Computed values

Ti3Nb2N5 (space group R-3m), -1.2% biaxial strain in the (10-10) plane / DFT-PBE / strain along the (10-10) plane normal 0.932 %
In5AlN6 (indium aluminum nitride) (space group R3) / TPSS / V/N 14.9 Å³/atom
zinc blende Sn0.5Ge0.5, under biaxial strain of -1.5% in the (001) plane / GFN1-xTB (tight binding) / V/N 28.0 Å³/atom
K5NaS3 (potassium sodium sulfide) (space group P-62m) / DFT (LDA) / ΔE_f -1.00 eV per atom
Na2TaNbO6 (sodium tantalum niobium oxide) (space group R3) / MACE-MPA-0 (machine-learned potential) / lowest Γ-point phonon frequency excluding acoustic modes (imaginary reported as negative) 89.14 cm-1
4H-Ag (space group P6_3/mmc), P63/mmc before relaxation / MEAM (force field) / E − E_fcc 2.32 meV atom⁻¹
KLaZr2O6 (space group Pmm2) / DFT-PBE / ΔE_f -3.20 eV per atom
hexagonal diamond Si (space group P63/mmc), +2.4% biaxial strain in the (0001) plane / DFT (r2SCAN) / V/N 21.0 Å³/atom; vs expt.: unstrained Si (Fd-3m): volume = 20.02 Å³/atom (298 K, diffraction)
MgZnSn2O6 (magnesium zinc tin oxide) (space group R3), pressurized to 4 GPa / DFT-PBEsol / orientationally averaged effective hole mass (harmonic average) 1.954 m0
CsRbSnI6 (cesium rubidium tin iodide) (space group F-43m), under uniaxial strain of +1.5% in the [111] direction / PET-OMAD-S+D3(BJ) (machine-learned potential) / strain energy 0.800 meV atom⁻¹ / tension-positive uniaxial stress 0.432 GPa
ordered TiS1.75Te0.25 (space group Pm), under biaxial strain of +2% in the (001) plane / PBE+D3(BJ) / maximum first-shell Ti–neighbour separation r_max 2.533 Å / strain along the (001) plane normal -1.825 %
Ta2C (tantalum carbide) (space group P-31m) / DFT (r2SCAN) / near-Fermi-level density of states (DOS, window half-width ≈ 0.2 eV) 0.331 states/eV per atom